When SnKP (P63mc, hexagonal) is calculated with DD-r²SCANH with spin-orbit coupling, the calculated E_gap is 1.7 eV. When NaLaGeSe4 (I222) is calculated with HSE06, the calculated E_gap is 1.6 eV. When OsRe2Mo5 (Pmm2, orthorhombic) is calculated with r2SCAN, the calculated E_gap is 0.0 eV. We ran HSE06 on In2CaTe4 (I422, tetragonal) and found that its calculated E_gap is 1.4 eV. We ran HSE06 on LuCsO2 (R3, rhombohedral) and found that its calculated E_gap is 4.0 eV. When CoLaN3 (C2/m, monoclinic) is calculated with DD-r²SCANH with spin-orbit coupling, the calculated E_gap is 1.3 eV. We ran HSE06 on RbSbCl3F (P21/m, monoclinic) and found that its calculated E_gap is 3.4 eV. When AuK2OH (P21/m, monoclinic) is calculated with HSE06, the calculated E_gap is 2.7 eV. When potassium lutetium sulfide (KLuS2) (R-3m, rhombohedral) is calculated with HSE06, the calculated E_gap is 3.3 eV. In experiments on it, the optical gap is 4.03 eV (at room temperature, by photoluminescence excitation, on Eu-doped single-crystalline platelets). When AlZnAg (Pnma, orthorhombic) is calculated with r2SCAN, the calculated E_gap is 0.0 eV. We ran HSE06 on ScZnAgSe3 (R3m, rhombohedral) and found that its calculated E_gap is 1.5 eV. We ran r²SCANh on MoNbNaO6 (P21, monoclinic) and found that its calculated E_gap is 3.5 eV. We ran r2SCAN on lithium tetrafluoroaluminate (LiAlF4) (P21/c, monoclinic) and found that its calculated E_gap is 8.8 eV. We ran DD-RSH-CAM with spin-orbit coupling on BiLiCs2Cl6 (Fm-3m, cubic) and found that its calculated E_gap is 4.8 eV. We ran HSE06 on Sn2Hg5F12 (P-1, triclinic) and found that its calculated E_gap is 2.6 eV. We ran HSE06 on rubidium molybdenyl iodate (RbMoO3(IO3)) (Pna21, orthorhombic) and found that its calculated E_gap is 3.8 eV. Measurements on it find a band gap of 3.1 eV (approximate). We ran r2SCAN on Sc2CSb (P63/mmc) and found that its calculated E_gap is 0.0 eV. We ran r2SCAN on vanadium dioxyfluoride (VO2F) (Cc, monoclinic) and found that its calculated E_gap is 2.3 eV. We ran HSE06 on Pb2(BO3)F (Cm) and found that its calculated E_gap is 4.6 eV. When potassium dichloroargentate (KAgCl2) (P4/mmm, tetragonal) is calculated with HSE06, the calculated E_gap is 1.6 eV. When stannite Cu2MnSnSe4 (I-42m) is calculated with HSE06, the calculated E_gap is 0.9 eV. In experiments on Cu2MnSnSe4 (kesterite, I-4), the band gap is 0.88 eV (direct). When Cd3I5Br (Pmmn, orthorhombic) is calculated with r²SCAN+rVV10, the calculated E_gap is 1.2 eV. When Bi2Ba3Na3Sb (P-62m, hexagonal) is calculated with HSE06, the calculated E_gap is 1.2 eV. When Cu3TeS3Br (R3m, rhombohedral) is calculated with HSE06, the calculated E_gap is 2.0 eV.